DFT results

RbAlSe2O8 (space group No. 164), external pressure of 8 GPa | GLLB-SC | m_e*: 0.58 m_e
CH4N2Se (space group No. 129) | evGW0@r²SCAN | computed direct band gap: 6.798 eV
BeSc2SiN4 (space group I-42m) | PET-OMat-S (machine-learned potential) | G_VRH: 38.29 GPa | polycrystalline Young's modulus (Hill): 105.9 GPa | elastic constant C11: 196.4 GPa | elastic constant C12: 117.5 GPa | elastic constant C13: 135.2 GPa | elastic constant C33: 196.9 GPa
Pb2CdH6 (space group I4/mmm) | SCAN+rVV10 | mean atomic volume: 12.5 Å3/atom
Sr2MoCdO6 (space group No. 225) | M06-HF | computed direct band gap: 10.54 eV
orthorhombic-I ZrO2 (space group No. 61), +3% [010]/[001] shear strain | GW (G0W0 from r²SCAN) | computed direct band gap: 5.424 eV; vs measured: unstrained ZrO2 (monoclinic, P21/c): smallest direct gap = 5.3 eV (electron energy loss spectroscopy)
Hf2Sc4CuAu (space group No. 47) | PET-OMat-S (machine-learned potential) | mean atomic volume: 20.8 Å3/atom
HgTlAsSe (space group No. 160) | DFT (LDA) | mean atomic volume: 29.2 Å3/atom
Cd3Zn2Te5 (space group No. 160) | SevenNet-l3i5 (machine-learned potential) | bulk modulus B_0: 37 GPa
Ga4Sb3As7 (space group No. 146) | DFT-r2SCAN | ρ_calc: 5.311 g/cm³ | avg. NN distance r_NN: 2.496 Å | cell parameter a: 10.46 Å | length of lattice vector c: 11.58 Å | mean Sb-site bond distance (CN = 4): 2.801 Å
VWS3Se (space group R3m) | r²SCAN+D3(BJ) | net magnetic moment μ: 0.16 μ_B/atom
RuAl2 (space group No. 139) | PBEsol+DMFT | largest screened d-shell local moment in the paramagnetic phase: 0.042 Bohr magnetons | maximum equal-time d-shell moment: 1.383 Bohr magnetons | QP mass enhancement: 1.093
LaMnTiGe2 (space group I-4m2) | DFT (LDA) (remark: without LO-TO splitting) | top zone-centre optical mode: 307 cm-1
Zr5VC6 (space group No. 12), -1.5% (001) biaxial strain | PET-OMat-S (machine-learned potential) | strain energy E_s: 8.158 meV/atom | ⟨σ_∥⟩ (tension positive): -7.235 GPa
Mn3Co4Pb (space group No. 123), at the lattice parameters of Mn3Co4Ge | SOGGA | net magnetic moment μ: 1.62 μ_B/atom
MoRh2Pt (space group No. 25) | DFT-r2SCAN | cell parameter a: 2.757 Å | length of lattice vector b: 4.373 Å | length of lattice vector c: 4.815 Å | ρ_calc: 14.21 g/cm³ | avg. NN distance r_NN: 2.684 Å | distance from molybdenum to the closest atom in its first coordination shell: 2.670 Å